Calculated properties

[PBE] Li3Pb [Fm-3m]: volume = 18.7 Å³ per atom [measured: volume 18.69 Å³/atom (diffraction)]
[PBE] ZrHfN2 [P4/mmm]: volume = 11.9 Å³ per atom
[PBE+D3] In4SbAs2P [P-42m]: volume = 30.0 Å³ per atom
[SCAN] rock-salt ScN [Fm-3m], +1.2% uniaxial strain along [110]: volume = 11.5 Å³ per atom [measured: unstrained ScN (Fm-3m): volume 10.94 Å³/atom (diffraction)]
[PBE] Pb2ZrTiO6 [P4/mmm]: volume = 13.6 Å³ per atom
[LDA] Ga3AsSb2 [I-4m2], (001) plane strained biaxially by +1.5%: volume = 26.3 Å³ per atom
[AM05] CaH2 [Fm-3m]: volume = 13.1 Å³ per atom [measured: CaH2 (Pnma): volume 12.23 Å³/atom (293 K, diffraction)]
[SevenNet-0+D3(BJ) (machine-learned potential)] LiScS2 [P3m1], (0001) plane strained biaxially by +1%: volume = 20.4 Å³ per atom
[PBEsol] NbWCo4 [F-43m]: volume = 11.9 Å³ per atom
[PBE+D3(BJ)] InGaSeTe [Cm], (100) plane strained biaxially by -0.75%: volume = 29.2 Å³ per atom
[vdW-DF-C09] wurtzite InP [P63mc]: volume = 26.0 Å³ per atom [measured: InP (F-43m): volume 25.03 Å³/atom (diffraction)]
[PBEsol] In3Al2GaP3As3 [Cm], uniaxial strain ∥ [001]: -2%: volume = 23.9 Å³ per atom